First-principles data

When KSrFeAmO6 (F-43m) is calculated with r2SCAN+U, the μ_Fe is 3.79 μB and the μ_Am is 3.52 μB. When Cs4CeAc3Se8 (R-3m) is calculated with r2SCAN+rVV10, the μ_Ce is 1.02 μB. We ran r2SCAN on Rh2CoSb (I4/mmm) and found that its μ_Rh is 0.19 μB and its μ_Co is 1.98 μB. In the lab, Rh2CoSb (I4/mmm) shows an ordered moment of 0.25 μB (tetragonal D022 Heusler, single crystal, for Rh, 10 K, single-crystal neutron diffraction) and an ordered moment of 1.95 μB (single crystal, for Co, 25 K, XMCD sum rules). We ran r2SCAN on VPd5Pt2 (Pbam) and found that its μ_V is 1.23 μB and its μ_Pt is -0.13 μB. When RbGd(SO4)2 (P2/c) is calculated with r2SCAN, the μ_Gd is 6.87 μB. When Cs2NaNiCl6 (P-3m1) is calculated with r2SCAN+U+rVV10, the μ_Ni is 1.37 μB and the μ_Cl is -0.05 μB. We ran r2SCAN on CaCu(CO3)2 (P-1) and found that its μ_Cu is 0.71 μB. When Zr2VFe3 (P63/mmc) is calculated with r2SCAN, the μ_Zr is -0.44 μB, the μ_V is -1.38 μB and the μ_Fe is 2.44 μB. When Ti5Co (P63/mmc) is calculated with r2SCAN, the μ_Co is 0.39 μB. When Ba14SrIr (Imm2) is calculated with r2SCAN, the μ_Sr is 0.04 μB. When Li2CuRhO4 (P2/m) is calculated with r2SCAN+U, the μ_Cu is 0.59 μB and the μ_Rh is -0.49 μB. We ran r2SCAN+U on Cs2TlUCl8 (P2/m) and found that its μ_U is 1.12 μB. We ran r2SCAN+rVV10 on K2UPu2S6 (C2/m) and found that its μ_U is 1.96 μB and its μ_Pu is 4.70 μB. We ran r2SCAN+U on Rb2LiUCl6 (Fm-3m) and found that its μ_U is 2.70 μB. When NaCrSi2O6 (C2/c) is calculated with r2SCAN+U, the μ_Cr is 2.42 μB. In experiments on NaCrSi2O6 (C2/c), the ordered moment is 2.3 μB (for Cr). We ran r2SCAN on NaCuPdF6 (P42nm) and found that its μ_Cu is 0.85 μB.